Calculated properties

1. monoclinic Ti$_3$BN (space group C2/m): r2SCAN volume 11.6 Å³ per atom
2. Zr6Hg6C5 (space group P-3m1): r2SCAN volume 17.4 Å³ per atom
3. Nb4AuC3 (space group P63/mmc): r2SCAN volume 13.1 Å³ per atom
4. Ba4ZrAs4 (space group P42/nmc): r²SCAN+rVV10 volume 35.2 Å³ per atom
5. InS (space group Pnnm): r2SCAN volume 25.0 Å³ per atom [measured: volume = 23.29 Å³/atom (diffraction)]
6. Bi(HSeO3)(SeO3) (space group Cc): r²SCAN+rVV10 volume 14.4 Å³ per atom
7. trigonal SrCu$_2$SiSe$_4$ (space group P3$_1$21): r²SCAN+rVV10 volume 22.9 Å³ per atom
8. Mg2GaPN4 (space group Pmn21): r2SCAN volume 11.0 Å³ per atom
9. cubic La$_2$Pt$_2$O$_7$ (space group Fd$\bar{3}$m): PBEsol volume 13.1 Å³ per atom
10. cubic Ag$_4$(SO$_4$)Te (space group P2$_1$3): r²SCANh volume 16.7 Å³ per atom
11. KSe4S5 (space group P-1): r²SCAN+rVV10 volume 26.8 Å³ per atom
12. hexagonal Sc$_2$Hf$_5$NbN$_8$ (space group P6$_3$/mmc): r2SCAN volume 11.4 Å³ per atom
13. rhombohedral Sb$_7$Te (space group R$\bar{3}$m): r²SCAN+rVV10 volume 30.1 Å³ per atom
14. Pb2TiS4 (space group Pbam): r²SCAN+rVV10 volume 23.8 Å³ per atom
15. Sc3Ru2GaGe2 (space group Cmcm): r2SCAN volume 17.9 Å³ per atom
16. orthorhombic CdZn$_4$Te$_4$S (space group Imm2): r²SCAN+rVV10 volume 27.4 Å³ per atom
17. rhombohedral HgGa$_2$Se$_2$ (space group R$\bar{3}$m): vdW-DF3-opt2 volume 27.1 Å³ per atom
18. Li2HgSnTe4 (space group I-4, tetragonal): r2SCAN volume 33.4 Å³ per atom
19. 3R-WS2 (space group R3m): vdW-DF3-opt2 volume 17.9 Å³ per atom [measured: volume = 17.74 Å³/atom (diffraction)]
20. monoclinic TlCo$_2$O$_4$ (space group P2$_1$/m): r2SCAN volume 12.5 Å³ per atom
21. monoclinic B$_2$SO$_6$ (space group Cc): r²SCAN+rVV10 volume 11.4 Å³ per atom
22. cubic LiRhZnGe (space group F$\bar{4}$3m): r²SCAN+rVV10 volume 13.3 Å³ per atom
23. hexagonal CaRe$_8$Ru$_{47}$ (space group P$\bar{6}$m2): r2SCAN volume 13.8 Å³ per atom
24. tetragonal Cd$_3$SnP$_2$Se$_2$ (space group P$\bar{4}$m2): r2SCAN volume 27.1 Å³ per atom